DFT results

At the HSE level, Pd₄In₃ in R-3 (+2.25% uniaxial strain along [1-100], other dimensions held) shows a calculated bandgap energy of 0.00 eV.
According to GW (G₀W₀@r2SCAN), ordered In₀.₂Ga₀.₈Sb in Imm2 has a calculated bandgap energy of 0.74 eV.
At the rMS-RPBEl level, ZrPd₅Ga in P4/mmm (+1% uniaxial strain along [001]) shows an electronic density of states near the Fermi level (within about 0.2 eV) of 0.190 states/eV per atom.
According to HSE, 4H-GeC in P6₃mc (-3% uniaxial strain along [0001]) has a calculated smallest direct gap of 3.805 eV and a mh* (harmonic average over directions) of 0.374 mₑ.
According to r2SCAN+rVV10, HfNiCuAl in P-3m1 has an atomic volume of 14.5 Å³ per atom.
At the HSE level, HfTiN₂O in I4mm shows a calculated bandgap energy of 2.18 eV.
According to GGA-PBEsol, ordered Sn₀.₂Ge₀.₈S₀.₆Te₀.₄ in R3m (+0.8% biaxial strain in the (0001) plane) has a strain energy per atom of 0.823 meV per atom and a mean in-plane stress σ∥ (positive = tensile) of 0.792 GPa.
According to GGA-PBEsol, face-centered cubic Ta has an atomic volume of 18.2 Å³ per atom. In experiments on Ta (P-421m), the volume is 18.41 Å³/atom (diffraction).